Formula	Symmetry	Case	Method	Remark	Result	experiment
Ga2FeMn	I4/mmm	-	r2SCAN	-	magnetization M 0.00 Bohr magnetons per atom	-
Ti2CaO4	Cmcm	-	PBEsol	-	magnetization M 0.00 Bohr magnetons per atom	-
InSbSi2Te6	R3	-	r2SCAN+rVV10	-	ΔE_f -0.22 eV per atom	-
Nowotny–Juza lithium zinc nitride	-	-	r2SCAN	-	magnetization M 0.00 Bohr magnetons per atom	-
Pb2SbCl(10-14) surface	R-3m	-	r2SCAN	-	surface energy per unit area 0.25 J m-2	-
BaIrO3 (barium iridate)	C2/c	-	r2SCAN+rVV10	-	ΔE_f -1.85 eV per atom	-
Na3BrCl2	P-3m1	-	TDDFT on the F centre (PBE0, in an embedded cluster)	-	TDDFT ⟨E_abs⟩ of the F center 2.87 eV; photon energy hν of the lowest F-centre band component (TDDFT) 2.61 eV; F-band splitting from TDDFT 0.39 eV	-
Magnéli phase V5O9	P-1	(10-1) surface	r2SCAN+U	-	surface energy per unit area 1.00 J m-2	-
tetragonal pentatantalum trisilicide(001) surface	-	slab: large	r2SCAN	-	meta-GGA (r2SCAN) adsorption energy for *N -3.33 eV	-
CoCu2Sr2O2Se2	I4/mmm	-	r2SCAN+rVV10	-	largest local moment 2.37 μB; magnetization 0.00 T; ferromagnetic stabilization energy relative to the lowest competing magnetic order -107 meV per magnetic atom	-
Pt40Fe15As	P1	-	r2SCAN	-	shear modulus of elasticity 60 GPa; Young's modulus (Y) 166 GPa	-
Li	Fm-3m	(210) surface	r2SCAN	-	workfunction 2.86 eV	Li (bcc, Im-3m): work function 2.93 eV (298 K)
Ta2Mn4O9	P-3c1	-	r2SCAN	-	largest local moment 4.14 μB; magnetization 0.00 T; ferromagnetic stabilization energy relative to the lowest competing magnetic order -66 meV per magnetic atom	ordered moment 4.8 μB (trigonal corundum-derived, for Mn, 1 K, powder neutron diffraction)
Ta3Mg5N8	R-3m	-	r2SCAN	-	volume per atom 10.3 Å³/atom	-
Ti2ZrO6(10-1) surface	C2/m	-	r2SCAN	-	ionisation energy 7.21 eV	-
GaZnON	Pmc2_1	-	HSE06	-	magnetization M 0.00 Bohr magnetons per atom	-
PbGe2I6	R-3	-	HSE06	-	calculated energy gap 2.68 eV	-
MgCu2P2S6	R3	-	HSE06+D3	-	volume per atom 18.6 Å³/atom	-
Cu4BaAs2(11-26) surface	R-3m	-	r2SCAN	-	workfunction 3.50 eV	-
Y3InO	Pm-3m	(100) surface	r2SCAN	-	E_ad (intact NH3, r2SCAN) -0.89 eV	-
Cu8Hg3Ge4OsTe8S8	Imm2	-	r2SCAN	-	volume per atom 23.7 Å³/atom	-
CsCl-type PdSc	-	-	r2SCAN	-	D_calc 7.03 g/cm³; energy relative to the most stable decomposition products -66 meV per atom; cohesive energy of the solid 4.97 eV per atom; DOS(E_F) 0.60 per eV per atom	-
PdLaAs(10-12) surface	P6_3/mmc	-	RPBE	-	energy of hydrogen adsorption with the revised Perdew–Burke–Ernzerhof (RPBE) functional -0.54 eV; energy of oxygen adsorption with the revised Perdew–Burke–Ernzerhof (RPBE) functional -1.44 eV; difference in energy of adsorption (H minus O) at the GGA-RPBE level 0.89 eV	-
TiRh15Co8S32	R3m	-	r2SCAN	-	largest local moment 2.12 μB; magnetization 0.00 T; abs((N_↑ − N_↓)/(N_↑ + N_↓)) at E_F 19 %; ferromagnetic stabilization energy relative to the lowest competing magnetic order -75 meV per magnetic atom	-
IrMg2	I4/mmm	-	r2SCAN	-	magnetization M 0.00 Bohr magnetons per atom	-
NiMgO2(10-14) surface	R-3m	-	r2SCAN+U	-	ionisation energy 4.97 eV	-
SnCdAg2SeS3(111) surface	Cm	-	DD-RSH-CAM, as a correction to r2SCAN+rVV10	a learned potential puts a cut that couldn't be used 0.15 J/m² lower	ionization energy (IE) calculated with the DD-RSH-CAM hybrid functional 6.35 eV; EA (DD-RSH-CAM) 4.86 eV	-
inverse spinel copper(II) gallate	Imma	-	r2SCAN+U	-	calculated E_g (direct) 2.12 eV	-
MoCaSr2O6	P2_1/c	-	r2SCAN	-	shear modulus of elasticity 63 GPa; Young's modulus (Y) 162 GPa	-
Cu2AgSbTe4(101) surface	I-42m	-	r2SCAN+rVV10	-	surface energy per unit area 0.45 J m-2	-
Sn2CaP2	P6_3/mmc	-	G0W0 with spin-orbit coupling	-	calculated energy gap 1.01 eV	-
InAl2N3	P63mc	no spin	r2SCAN	-	volume per atom 12.1 Å³/atom	-